Simulation summary

GGA-PBEsol gives KScPb2S6 (Amm2) a formation energy of -0.67 eV per atom.
GGA-PBEsol predicts that MgGeO2 (P4mm, #99) (remark: doubtful: it includes the strain energy of another functional's geometry) has a formation energy of -1.67 eV per atom.
RPBE predicts that double perovskite MoZnBa2O6 has a formation energy of -2.16 eV per atom.
PET-OMAD-S (machine-learned potential) predicts that ordered Cd0.5Mg0.5S (P-6m2, #187) (remark: doubtful: it includes the strain energy of another functional's geometry) has a formation energy of -0.78 eV per atom.
PBE+D3 gives layered hexagonal aluminium nitride a formation energy of -1.35 eV per atom. In the lab, AlN (hexagonal, P63mc) shows a formation enthalpy of -1.65 eV/atom (298.15 K).
MACE-MPA-0 (machine-learned potential) predicts that RbK3SeO4 (R3m, #160) has a formation energy of -1.27 eV per atom.
r²SCAN gives Ga3N2P (Imm2) (remark: doubtful: it includes the strain energy of another functional's geometry) a formation energy of -0.44 eV per atom.
GGA-PBE gives LuScO3 (R-3c, #167) a formation energy of -3.40 eV per atom.
GGA-PBEsol predicts that SnZrS3 (R3m) has a formation energy of -1.02 eV per atom.
MS2 gives niobium(III) nitride (NbN) (Fm-3m, #225) (remark: doubtful: it includes the strain energy of another functional's geometry) a formation energy of -1.07 eV per atom. Experiment gives NbN (phase not stated) a formation enthalpy of -246.86 kJ/mol (298 K).
MACE-MPA-0 (machine-learned potential) gives SnVS4 (P-3m1, #164) (remark: doubtful: it includes the strain energy of another functional's geometry) a formation energy of -0.49 eV per atom.
GGA-PBE gives LuSBr (Pmmn, #59) (remark: doubtful: it includes the strain energy of another functional's geometry) a formation energy of -2.09 eV per atom.
PET-OMat-S (machine-learned potential) predicts that C15 ZrFe2 (Fd-3m) has a formation energy of -0.29 eV per atom. Measurements on it find a formation enthalpy of -75 kJ/mol (298.15 K, value recommended from a review of earlier thermodynamic measurements).
PET-OMAD-S (machine-learned potential) gives Sc2BN3 (C2/m, #12) a formation energy of -1.04 eV per atom.
LAK predicts that MoTiCaO6 (P312, #149) (remark: doubtful: it includes the strain energy of another functional's geometry) has a formation energy of -2.93 eV per atom.
MACE-MPA-0 (machine-learned potential) predicts that YScGaN3 (Pm) has a formation energy of -1.15 eV per atom.
r²SCAN predicts that ZrSiC2 (P3m1, #156) (remark: doubtful: it includes the strain energy of another functional's geometry) has a formation energy of -0.16 eV per atom.
GGA-PBE gives ordered Hf0.25Zr0.75Se2 (R-3m, #166) a formation energy of -1.00 eV per atom.
LAK predicts that WTiO5 (Amm2, #38) (remark: doubtful: it includes the strain energy of another functional's geometry) has a formation energy of -2.72 eV per atom.
GGA-PBEsol predicts that SnZnO2 (R3m) has a formation energy of -1.17 eV per atom.
GGA-PBE gives Cd3Pb3S2Se4 (P4mm, #99) a formation energy of -0.48 eV per atom.
r²SCAN+SOC predicts that W5HfN6 (P-31m, #162) (remark: doubtful: it includes the strain energy of another functional's geometry) has a formation energy of -0.44 eV per atom.
GGA-PBE gives NbCrCN (R3m, #160) (remark: doubtful: it includes the strain energy of another functional's geometry) a formation energy of -0.54 eV per atom.
GGA-PBEsol predicts that AlCuCoTa (Pmm2, #25) has a formation energy of -0.05 eV per atom.